First-principles data

[r²SCAN] RbTlS (P3m1): calculated VBM–CBM gap = 1.84 eV
[PBEsol] tetragonal Be4CdTe5 (I-4m2): V/N = 24.2 Å^3/atom
[HSE06] cubic Co4Ge4NbTa3 (P-43m), +1% [110] uniaxial strain: V/N = 15.1 Å^3/atom
[PBEsol] trigonal AgIrS2 (P-3m1), in the NaIrS2 lattice: calculated VBM–CBM gap = 0.24 eV
[PBEsol] VPt2Ag (P4/mmm): single-crystal elastic constant C13 = 159.4 GPa, single-crystal elastic constant C33 = 290.2 GPa, single-crystal elastic constant C44 = 89.79 GPa, ν (Hill average) = 0.322, isotropic aggregate V_P = 4.609 km/s, S-wave velocity of the polycrystalline material = 2.362 km/s
[r²SCAN] orthorhombic HfNi5 (Cmmm): longest Hf–neighbour distance in the first coordination sphere = 2.616 Å
[PBEsol] trigonal IO6PtRb (P312), (11-20) biaxial strain, ε = -0.8% (remark: without LO-TO splitting): highest optical phonon frequency at Γ = 648 cm⁻¹
[LDA] cubic CoInMn2 (F-43m), (111) biaxial strain, ε = -1.5% (remark: not the ground state): net magnetization = 1.91 μB/atom; vs measured: unstrained CoInMn2 (F-43m): saturation moment per atom 0.475 μB (polycrystal, 5 K, SQUID)
[PBEsol] tetragonal Al2B3Ga2P7 (I-4m2): lowest q = 0 optical phonon frequency ν_opt (minus sign if imaginary) = 74.09 cm⁻¹
[PBEsol] tetragonal PtRu2Ta (I-4m2): calculated VBM–CBM gap = 0.00 eV
[r²SCAN] monoclinic Mg4S4SeTeZn2 (Cm), +3% [001]/[010] shear strain: calculated VBM–CBM gap = 3.10 eV
[HSE06] orthorhombic MoNbW (Imma): calculated VBM–CBM gap = 0.00 eV
[r²SCAN] Mg2CdZn2S5 (I-4m2): unit-cell parameter a = 3.945 Å, unit cell dimension c = 28.12 Å, ρ = 3.430 g/cm3, ⟨d_NN⟩ = 2.406 Å, shortest Cd–neighbor distance in the first coordination shell = 2.528 Å, longest Cd–neighbour distance in the first coordination sphere = 2.528 Å
[PBEsol+DMFT] orthorhombic N3NbTi2 (Immm): largest persistent d-electron local moment in the paramagnet = 0.078 Bohr magnetons, maximum short-time (τ = 0) d-shell moment = 1.596 Bohr magnetons, mass enhancement m*/m = 1.158
[PBEsol] rhombohedral BiLu2O6Sb (R3) (remark: without LO-TO splitting): highest optical phonon frequency at Γ = 642 cm⁻¹
[r²SCAN] monoclinic Ag2LiO6Sc3 (C2/m) (remark: doubtful): harmonic average of the effective mass of holes over crystal directions = 2.309 mₑ